Calculated properties

crystal, space group, system, functional, remark, enthalpy of formation [eV/atom], experimental value
Ru2CoNiSi8, C2/m, -, MACE-MPA-0 (machine-learned potential), -, -0.38, -
ordered Mg₀.₅Zn₀.₅O, P3m1, -, MACE-MPA-0 (machine-learned potential), -, -2.17, -
IrLaSi₃, I4mm, -, DFT-PBEsol, doubtful: it includes the strain energy of another functional's geometry, -0.91, -
MoMgPbSrO₆, I4̄, -, DFT-PBE, -, -2.20, -
Ni₂PdCo₃Fe₆, Cmmm, -, DFT-PBEsol, -, 0.03, -
η-Sn₄Au, Ccce, -, DFT-PBEsol, doubtful: it includes the strain energy of another functional's geometry, -0.12, "Sn4Au (η, Aea2): formation enthalpy = -38.7 kJ/mol (273 K)"
YLaH₆O₆, P6̄, -, DFT (LDA), -, -2.23, -
post-perovskite IrCaO₃, -, -, SevenNet-l3i5 (machine-learned potential), -, -1.67, -
Co₄W₄B₂AsP, Pm, -, DFT-PBE, doubtful: it includes the strain energy of another functional's geometry, -0.28, -
WMoHf₂O₁₀, Cm, -, vdW-DF-cx, doubtful: it includes the strain energy of another functional's geometry, -2.78, -
ordered W₀.₅Mo₀.₅S₂, Pmmn, "2D sheet, 1 layer", rev-vdW-DF2, -, -0.94, -
berlinite AlPO₄, -, -, DFT-PBE, -, -2.66, "formation enthalpy = -1734 kJ/mol (298.15 K, HF solution calorimetry of Juza et al.)"
SnHfSi₂O₈, I4̄, -, DFT-PBEsol, -, -2.64, -
TiO₂-B, -, -, DFT-PBE, -, -3.07, "TiO2 (rutile, P42/mnm): formation enthalpy = -219 kcal/mol (298 K)"
ordered Sn₀.₂Ge₀.₈Te, Cm, -, DFT-PBEsol, doubtful: it includes the strain energy of another functional's geometry, -0.11, -
Ga₂In₂As₃Sb, Pm, -, PET-MAD-S 1.6 (machine-learned potential), -, -0.31, -
La₂ZnP₂Te, P6̄m2, -, DFT-PBE, -, -1.05, -
Mo3Al3Si2Ge, C2, -, DFT-PBE, -, -0.34, -
ZnCdSeTe, R3m, -, PET-OMat-S (machine-learned potential), -, -0.56, -
Hf₃Ge₂, P4/mbm, -, DFT-PBE, doubtful: it includes the strain energy of another functional's geometry, -0.71, -
Sn₂SiGeO₈, Pm, -, DFT-r2SCAN, doubtful: it includes the strain energy of another functional's geometry, -2.04, -
ZnHgSSe, R3m, -, MACE-MPA-0+D3(BJ) (machine-learned potential), -, -0.47, -
Li2AlGaTe4, I-4, -, MS2, doubtful: it includes the strain energy of another functional's geometry, -0.72, -
Sn₂Rb₂O₃, R3̄m, -, DFT (LDA), -, -1.67, -
ordered In₀.₂₅Al₀.₇₅N, P3m1, -, DFT-PBE, doubtful: it includes the strain energy of another functional's geometry, -0.94, -
PdNiCo₆Si₈, R3, -, DFT-r2SCAN, -, -0.44, -
Ta₃SrC₆, R3m, -, DFT-PBE, -, 0.12, -
NbWS2Se2, Pm, -, DFT (LDA), doubtful: it includes the strain energy of another functional's geometry, -0.93, -
PtTiSi, Pnma, -, PET-MAD-S 1.6+D3(BJ) (machine-learned potential), -, -1.10, -
GeBiSbTe₄, R3m, "2D sheet, 1 layer", PET-OMat-S (machine-learned potential), doubtful: it includes the strain energy of another functional's geometry, -0.13, -
Co2RuNi2Si10, Imm2, -, MACE-MPA-0 (machine-learned potential), -, -0.42, -
SnTiCo₂O₆, R3, -, PBE+rVV10L, doubtful: it includes the strain energy of another functional's geometry, -1.68, -